Simulation summary

In the lab, Ta3S2 (Aem2) shows a volume of 18.05 Å³/atom (diffraction). With LDA, we obtain for tetragonal Ta3S2 (I4/mmm) an average volume per atom of 15.5 A^3/atom.
Calculations on orthorhombic Si2CN4 (Aea2) (uniaxial strain ε = -1.2% along [100]) with GGA-PBEsol (remark: without LO-TO splitting) yield a maximum zone-center phonon frequency (no LO-TO splitting) of 2306 cm^-1.
With r²SCAN, we obtain for Ga3AlP3Sb (R3m) an average volume per atom of 22.3 A^3/atom.
Calculations on monoclinic Sn2PbSiO8 (C2/m) with GGA-PBEsol yield a bulk modulus B_0 of 186 GPa.
With GGA-PBEsol, we obtain for In3GaAlP5 (Cm) a minimum optical phonon frequency ω_min at the Γ point (imaginary modes negative) of 58.44 cm^-1.
With optB86b-vdW, we obtain for rhombohedral Zr2FeZn3 (R-3m) a density of electronic states g(E) within roughly 0.4 eV on either side of the Fermi level of 0.930 states/eV per atom and a largest on-site spin moment of 1.598 μB.
With GGA-PBEsol, we obtain for rhombohedral YGaCO (R-3m) a harmonic mean of the directional hole effective masses of 0.291 m_e, a Hill shear modulus of 98.09 GPa, a Hill Young's modulus E_H of 243.5 GPa, a second-order elastic constant C11 of 310.4 GPa and a second-order elastic constant C12 of 77.32 GPa.
Experiment gives unstrained MgLa2TiO6 (P21/c) a static permittivity of 29 (ceramic, microwave frequency). Calculations on monoclinic MgLa2TiO6 (C2/m) (uniaxial strain ε = +2.4% along [001]) with r²SCAN yield an ε(0) of 37.2.
Calculations on monoclinic MgZnHf4In6 (C2/m) with r²SCAN yield a ρ_calc of 9.912 g cm⁻³, a mean nearest-neighbour distance of 3.015 Å, a lattice constant a of 8.437 Å, a unit-cell parameter b of 8.825 Å, a c of 7.037 Å and a cell angle beta (conventional cell) of 107.3 deg.
Calculations on tetragonal YMn2Ge2 (I4/mmm) with BEEF-vdW yield a total magnetic moment per atom of 0.83 μB per atom.
With HSE, we obtain for trigonal MgAs2O6 (P-31m) (uniaxial strain ε = -0.8% along [11-20]) (remark: without LO-TO splitting) a maximum zone-center phonon frequency (no LO-TO splitting) of 775 cm^-1.
Calculations on tetragonal DyYV2O8 (I-4m2) with HSE (remark: doubtful: it includes the strain energy of another functional's geometry) yield a mixing energy relative to YVO4 and DyVO4 in the I41/amd structure of -0.454 meV/atom.